DFT results

Task: estimate the DFT (PBE) result for MgGeNP in P3m1.
Answer: mean electron effective mass 0.33 electron masses

Task: estimate the DFT (PBEsol) result for GeSi3 in P-4m2, #115.
Answer: shear modulus (Hill average) 59.32 GPa, Young's modulus (Hill average) 145.2 GPa, elastic constant C11 174.9 GPa, elastic constant C12 30.74 GPa and elastic constant C13 57.62 GPa

Task: estimate the DFT (r2SCAN) result for In3AlN4 in Pm.
Answer: volume 14.2 Å³ per atom

Q: What does DFT (PBE) give for Si5CGe4 in R3m, #160?
A: The volume is 19.7 Å³ per atom.

Q: What does revPBE give for the lutetium scandium tantalum oxide LuScTa2O8 in P2, #3?
A: The volume is 12.6 Å³ per atom.

Task: estimate the DFT (PBE) result for Sc4InAlN6 in C2/m (remark: without LO-TO splitting).
Answer: highest zone-center phonon frequency 662 cm⁻¹

Q: What does DFT (PBEsol) give for zinc-blende BP in F-43m (-4.5% uniaxial strain along [111], other dimensions held)?
A: The calculated smallest direct gap is 2.895 eV.
In the lab, BP (F-43m) shows a smallest direct gap of 4.25 eV (film, photo- and electroreflectance).

Q: What does DFT (PBEsol) give for NbMo2CN2 in P-6m2, #187 (under biaxial strain of +1% in the (11-20) plane)?
A: The volume is 10.4 Å³ per atom.

Task: estimate the DFT (LDA) result for the Ag-Co-Al compound AgCo2Al6 in P4/mmm, #123 (at 4 gigapascals).
Answer: volume 15.0 Å³ per atom

Q: What does PET-OMat-S (machine-learned potential) give for the niobium nitride Nb2N3 in P-3m1, #164?
A: The formation energy is -0.77 eV per atom.

Task: estimate the SevenNet-0 (machine-learned potential) result for ZrOSe in I-4m2, #119.
Answer: volume 21.2 Å³ per atom

Q: What does DFT (PBEsol) give for the Ir-Cu-Ga compound IrCuGa6 in P-6m2, #187?
A: The lattice constant a is 4.348 Å, the lattice constant c is 7.818 Å, the density is 8.745 g/cm³ and the mean distance to the nearest neighbour is 2.532 Å.